Computed values

| Crystal | Symmetry | Case | expt. | Method | Remark | Result |
|---|---|---|---|---|---|---|
| Au₃PdSn₄ | P3̄m1 | - | - | DFT-PBEsol | - | near-Fermi-level density of states (DOS, window half-width ≈ 0.2 eV) 0.321 states/eV per atom |
| Pd2MnO4 | I41/amd | - | - | PBE+U | - | ΔH_f -1.06 eV/atom |
| MgSc₂GeO₆ | P2₁/c | - | - | DFT-r2SCAN | - | frequency of the lowest Γ-point optical mode (negative values denote imaginary frequencies) 115.8 1/cm; average high-frequency dielectric constant 4.225; directionally averaged long-wavelength refractive index 2.055 |
| MoGeSi | I4mm | - | - | DFT-PBE | - | electronic DOS g(E_F) 0.112 states/eV per atom |
| ordered Si₀.₂₅Ge₀.₇₅O₂ | C2 | -1% axial strain in the [010] direction | - | GLLB-SC | - | electron band mass 0.56 mₑ |
| ZrSnS₂Se₂ | - | nanosheet, uniaxially strained by +2% along a shortest lattice vector, transverse dimensions unchanged | - | optB88-vdW | doubtful: this method may have relaxed the cell to another structure than the given one | ΔE vs. the undeformed cell 2.158 meV/atom |
| Mg2TaSb3O12 | Cmm2 | - | - | MACE-MPA-0 (machine-learned potential) | without LO-TO splitting | highest Γ-point phonon frequency 793 1/cm |
| HfTi3O8 | Cmmm | - | - | GFN1-xTB (tight binding) | doubtful | electron band mass 1.40 mₑ |
| MgTe | Fm-3m | started as P3221 | MgTe (wurtzite (B4), P63mc): formation enthalpy -208 kJ/mol (298 K) | DFT-PBEsol | - | ΔH_f -0.82 eV/atom |
| NaLiAs₂Se₄ | Cm | - | - | DFT-HSE06 | - | calculated direct band gap 0.933 eV |
| β-ZrSi | Cmcm | (010) plane strained biaxially by -2.25%, remaining dimensions unchanged | - | DFT-PBE | - | near-Fermi-level density of states (DOS, window half-width ≈ 0.2 eV) 0.270 states/eV per atom; ΔE vs. the undeformed cell 21.13 meV/atom; average of the two in-plane principal stresses (tension taken as positive) -8.969 GPa |
| In2Ga4As5Sb | P3m1 | +1% uniaxial strain along [11-20] | - | DFT-PBE | - | cell volume per atom 27.4 Å3/atom |
| PtZnGe₂ | P3̄m1 | - | - | SevenNet-0 (machine-learned potential) | - | cell volume per atom 18.7 Å3/atom |
| BaSrTi₂O₆ | P4/mmm | +2.4% biaxial strain parallel to (100) | BaSrTi2O6 (alloy, Pm-3m): smallest direct gap 3.96 eV (film, optical transmittance) | GLLB-SC | - | calculated direct band gap 3.773 eV |
| Cs2FBr | Fm-3m | - | - | DFT-r2SCAN | doubtful: the cell is unstable against strain in DFT | elastic stiffness constant C11 37.58 GPa; elastic stiffness constant C12 8.53 GPa; elastic stiffness constant C44 -10.62 GPa |
| SnGeSi₂O₈ | Pmmm | - | - | DFT-r2SCAN | - | harmonic mean of the directional hole effective masses 1.441 mₑ |
| MgZnSn4O10 | Amm2 | - | - | rigid-ion Morse (force field) | - | bulk modulus B 148 GPa |
| ZrMoN2 | R-3m | - | - | DFT-PBE | - | cell volume per atom 11.1 Å3/atom |
| Li₂PbNb₂O₇ | I4/mmm | - | - | DFT-PBEsol | - | cell volume per atom 11.7 Å3/atom |
| ThGa12 | Fm-3m | - | - | AM05 | - | ΔH_f 0.08 eV/atom |
| SrPbSn₂O₆ | P4/mmm | - | - | DFT-PBE | without LO-TO splitting | highest Γ-point phonon frequency 703 1/cm |
| ordered Cd₀.₅Zn₀.₅Te | P3m1 | -2.4% biaxial strain parallel to (0001) | - | DFT-PBE | - | a-axis lattice constant 4.401 Å; lattice parameter c 7.567 Å; calculated density 5.666 g/cm3; mean nearest-neighbor separation 2.708 Å; shortest center-to-vertex distance in the Te coordination polyhedron 2.672 Å; d_max from Te to its first coordination shell 2.843 Å |
| NbBr₄ | C2/m | +4.5% biaxial strain parallel to (100) | - | rev-vdW-DF2 | - | ΔE vs. the undeformed cell 13.36 meV/atom; average of the two in-plane principal stresses (tension taken as positive) 1.571 GPa |
| InAlO₃ | R3m | -1% biaxial strain parallel to (112̄0) | - | r2SCAN+rVV10 | doubtful | harmonic mean of the directional hole effective masses 1.494 mₑ |